First-principles data

Within r2SCAN+rVV10, tetragonal copper cadmium germanium selenide is found to have a computed VBM–CBM gap of 0.2 eV. As measured, Cu2CdGeSe4 (I-42m) has a band gap of 1.2 eV (α, stannite type).
YSc2In2N5 [I4/mmm, no. 139] was studied in PBEsol, where its Debye temperature derived from elastic moduli equals 615.8 K.
Within PET-OMat-S (machine-learned potential), ordered Ga0.5Al0.5P0.75Sb0.25 [Cm, no. 8] is found to have a ΔHf of -0.4 eV per atom.
CdO [Fm-3m] was studied in BEEF-vdW, where its V/N equals 14 A^3/atom. Measurements on it find a volume of 12.94 Å³/atom (diffraction).
Within SevenNet-l3i5 (machine-learned potential), Ta8SiC3 [P-3m1] is found to have a single-crystal elastic constant C44 of 82.56 GPa, a maximum zone-centre vibrational frequency of the computational cell of 634.6 cm^-1, a Voigt-Reuss-Hill Poisson ratio ν_VRH of 0.350, a polycrystalline longitudinal sound velocity of 4.628 km/s, an aggregate shear-wave velocity VS of 2.225 km/s and a Debye temperature derived from elastic moduli of 301.9 K.
Within SG4, MgZrIrAl [F-43m, no. 216] (remark: without LO-TO splitting) is found to have an ω_max(Γ) of 340 cm^-1.
PbSTe [P63mc, no. 186] was studied in HSE06, where its computed VBM–CBM gap equals 0.0 eV.
CdB2TiO6 [R-3, no. 148] was studied in HSE06, where its bulk modulus B0 equals 151 GPa.
AgLaZnIn2 [I4mm, no. 107] was studied in PBEsol (remark: without LO-TO splitting), where its ω_max(Γ) equals 216 cm^-1.
Within PET-OMAD-S (machine-learned potential), Cu2ZnGeTe3S [Cm, no. 8] is found to have a V/N of 24 A^3/atom.
Ni2PdO4 [Cmmm, no. 65] was studied in GAM (remark: not the ground state), where its V/N equals 11 A^3/atom.
Within PBEsol, Pd5Sn [R32] is found to have an electronic density of states near the Fermi level (within about 0.2 eV) of 0.639 states/eV per atom, a Hill shear modulus of 51.83 GPa, a modulus of elasticity (Hill average) of 142.4 GPa, a single-crystal elastic constant C11 of 271.3 GPa, a single-crystal elastic constant C12 of 167.1 GPa and a single-crystal elastic constant C13 of 131.4 GPa.
ZrVBr6 [P-31m] was studied in optPBE-vdW, where its ΔHf equals -1.5 eV per atom.
TaAu4 [C2/m, no. 12] was studied in PBEsol, where its electronic density of states near the Fermi level (within about 0.4 eV) equals 0.649 states/eV per atom, its Hill shear modulus equals 28.87 GPa, its modulus of elasticity (Hill average) equals 82.59 GPa, its maximum zone-centre vibrational frequency of the computational cell equals 156.4 cm^-1, its Voigt-Reuss-Hill Poisson ratio ν_VRH equals 0.430 and its polycrystalline longitudinal sound velocity equals 3.527 km/s.
Within PBEsol, HfZr4Zn3 [P4/mmm] is found to have a V/N of 19 A^3/atom.
Within r2SCAN, HfNbV2N4 [P3m1, no. 156] is found to have a mass per unit volume of 9.056 g/cm3, a mean nearest-neighbor separation of 2.128 Å, a lattice parameter along the a axis of 2.917 Å, a c-axis length of 10.68 Å and an average of the 6 shortest interatomic distances from the V site of 2.101 Å.
Within r2SCAN, Al6PAs2Sb3 [P3m1, no. 156] ((0001) in-plane biaxial strain of +0.75%) is found to have a computed VBM–CBM gap of 0.7 eV.
Within HSE06, MgCu4P2 [P42/mnm] is found to have a ΔHf of -0.3 eV per atom.
Within LDA, BaLaNO [R3m, no. 160] is found to have a me* of 0.74 m_0.
Within r2SCAN, ZnSnSbP [Cc] is found to have a mass per unit volume of 5.240 g/cm3, a mean nearest-neighbor separation of 2.487 Å, a lattice parameter along the a axis of 8.465 Å, a unit-cell parameter b of 8.471 Å, a c-axis length of 7.298 Å and an angle between the a and c axes of the conventional cell of 125.3 °.
Within r2SCAN, MgSn8 [I4/mmm, no. 139] (in the MgIn8 lattice) (remark: without LO-TO splitting) is found to have an ω_max(Γ) of 176 cm^-1.
vacancy-ordered double perovskite cesium hexachloroplumbate(IV) was studied in B3PW91, where its computed smallest direct gap equals 2.781 eV.
InGa2Al3N6 [P3m1, no. 156] was studied in r2SCAN+SOC, where its ΔHf equals -1.0 eV per atom.
zirconium disulfide [R-3m, no. 166] (pressure: 0.5 GPa) was studied in r2SCAN+D3(BJ), where its computed smallest direct gap equals 1.824 eV.
Within r2SCAN, ZrRh3B [Pm-3m] is found to have a ΔHf of -0.8 eV per atom.
Within optPBE-vdW, SnPb5Te6 [P-31m, no. 162] is found to have a min. optical phonon freq. at Γ (imag. as negative) of -30.14 cm^-1.
MgAuPtAl [F-43m, no. 216] was studied in PET-OMat-S (machine-learned potential), where its Hill shear modulus equals 35.23 GPa, its modulus of elasticity (Hill average) equals 96.51 GPa, its single-crystal elastic constant C11 equals 147.4 GPa, its single-crystal elastic constant C12 equals 111.7 GPa, its single-crystal elastic constant C44 equals 55.39 GPa and its Voigt-Reuss-Hill Poisson ratio ν_VRH equals 0.370.
Within LDA, TiV3 [P4/mmm, no. 123] is found to have a V/N of 13 A^3/atom.
Nb2Ru [P-3m1, no. 164] (pressure: 2 GPa) was studied in HISS, where its V/N equals 16 A^3/atom.
Ba3Al2MoO9 [P-3m1, no. 164] (pressure: 6 GPa) was studied in LAK, where its computed smallest direct gap equals 2.257 eV.
Within r2SCAN, Ga2AlN2As [P3m1, no. 156] is found to have a basal-plane resistivity due to electron-phonon scattering at room temperature of 32.11 μΩ-cm, a phonon-induced electrical resistivity in the c direction at room temperature of 56.65 μΩ-cm, an electron-phonon mass enhancement parameter λ of 0.241 and an electron MFP at room temperature of 17.51 nm.
Zr4PtZn [Cmmm, no. 65] was studied in r2SCAN, where its V/N equals 20 A^3/atom.